Computed values

LaYAl₂O₆ in #155 ((0001) in-plane biaxial strain of -1.6%) was studied in DFT-PBE, where its hole mass (harmonic mean over directions) equals 1.661 m_e, its energy relative to the unstrained cell equals 8.219 meV/atom and its mean in-plane stress, positive in tension equals -7.496 GPa. Within DFT-PBE, In2PO5 in P-1 (-1.5% biaxial strain in the (001) plane, other dimensions held) is found to have a hole mass (harmonic mean over directions) of 2.117 m_e. Within DFT-r2SCAN, wurtzite indium monophosphide in #186 (+1.5% strain applied along the [0001] axis) is found to have a hole mass (harmonic mean over directions) of 0.192 m_e, an energy relative to the unstrained cell of 2.175 meV/atom and a uniaxial stress, positive in tension of 1.792 GPa. As measured, InP (P63mc) has a hole mass of 0.25 m_e (nanostructure, in the basal plane, magneto-photoluminescence up to 29 T). Cu₄In₃AlO₈ in #10 was studied in DFT-PBEsol (remark: doubtful), where its hole mass (harmonic mean over directions) equals 3.162 m_e. Within rev-vdW-DF2, WMoO6 in Pmn21 (+2% biaxial strain in the (010) plane, other dimensions held) is found to have a hole mass (harmonic mean over directions) of 2.029 m_e, an energy relative to the unstrained cell of 8.914 meV/atom and a mean in-plane stress, positive in tension of 5.683 GPa. Within DFT-PBEsol, K₂Be₂AsSb in #187 is found to have a hole mass (harmonic mean over directions) of 0.307 m_e, a shear modulus (Hill average) of 27.14 GPa, a Young's modulus (Hill average) of 65.39 GPa, an elastic constant C11 of 108.2 GPa and an elastic constant C12 of 28.55 GPa. half-Heusler ScNiSb was studied in WC (remark: doubtful: the gap is so narrow that the bands may be inverted), where its hole mass (harmonic mean over directions) equals 0.345 m_e. Within DFT-PBEsol, silver chromium disulfide (AgCrS₂) in #160 (+1.5% strain applied along the [11̄00] axis) (remark: doubtful) is found to have a hole mass (harmonic mean over directions) of 0.739 m_e. HfSn₃O₈ in #10 was studied in DFT-PBEsol, where its hole mass (harmonic mean over directions) equals 1.515 m_e. Ta₃SbN₄O₄ in #8 was studied in DFT-PBE (remark: doubtful), where its hole mass (harmonic mean over directions) equals 1.175 m_e. Cs3TaO8 in I-42m (+3% biaxial strain in the (110) plane, other dimensions held) was studied in DFT-r2SCAN (remark: doubtful), where its hole mass (harmonic mean over directions) equals 5.049 m_e. ordered Sc₀.₅In₀.₅N in #123 (-1.5% strain applied along the [001] axis) was studied in DFT-PBEsol (remark: doubtful), where its hole mass (harmonic mean over directions) equals 0.570 m_e. ordered MoSe₁.₂₅S₀.₇₅ in #8 (-0.5% strain applied along the [010] axis) was studied in rev-vdW-DF2, where its hole mass (harmonic mean over directions) equals 0.936 m_e, its energy relative to the unstrained cell equals 0.307 meV/atom and its uniaxial stress, positive in tension equals -0.902 GPa. Within rev-vdW-DF2, α-Bi2SeO5 in Aem2 (-1.5% biaxial strain in the (100) plane) is found to have a hole mass (harmonic mean over directions) of 1.561 m_e, an energy relative to the unstrained cell of 2.869 meV/atom and a mean in-plane stress, positive in tension of -1.705 GPa. Al₄P₂AsSb in #8 was studied in PBE+D3, where its hole mass (harmonic mean over directions) equals 0.252 m_e. ordered MoTe₀.₇₅S₁.₂₅ in #8 ((100) in-plane biaxial strain of -1%) was studied in PBE+D3(BJ), where its hole mass (harmonic mean over directions) equals 2.540 m_e, its energy relative to the unstrained cell equals 2.952 meV/atom and its mean in-plane stress, positive in tension equals -2.253 GPa. Ti₃SiO₈ in #10 ((001) in-plane biaxial strain of -3.6%) was studied in GFN1-xTB (tight binding), where its hole mass (harmonic mean over directions) equals 0.946 m_e, its energy relative to the unstrained cell equals 24.82 meV/atom and its mean in-plane stress, positive in tension equals -12.66 GPa. Within DFT (LDA), In2Ga3Al3N8 in Cm is found to have a hole mass (harmonic mean over directions) of 0.514 m_e. vanadium dibromide (VBr₂) in #164 was studied in LDA+U (remark: not the ground state; doubtful), where its hole mass (harmonic mean over directions) equals 1.747 m_e. YSc₂In₂N₅ in #160 (+1.5% strain applied along the [112̄0] axis) was studied in DFT-r2SCAN, where its hole mass (harmonic mean over directions) equals 0.430 m_e. Within DFT-PBEsol, ordered Ge₀.₈Si₀.₂ in #74 ((001) in-plane biaxial strain of -1.5%) (remark: doubtful: the gap is so narrow that the bands may be inverted) is found to have a hole mass (harmonic mean over directions) of 0.078 m_e. Within r2SCAN+D3(BJ)-ATM, Li₂H₆SeSO₁₀ in #1 ((010) in-plane biaxial strain of +1.6%) (remark: doubtful: this method may have relaxed the cell to another structure than the given one) is found to have a hole mass (harmonic mean over directions) of 4.381 m_e, an energy relative to the unstrained cell of 0.986 meV/atom and a mean in-plane stress, positive in tension of 1.030 GPa. Within DFT (LDA), Sb₂SiO₅ in #36 is found to have a hole mass (harmonic mean over directions) of 1.123 m_e. K6CdCl8 in Fm-3m was studied in DFT-PBE (remark: doubtful), where its hole mass (harmonic mean over directions) equals 5.584 m_e.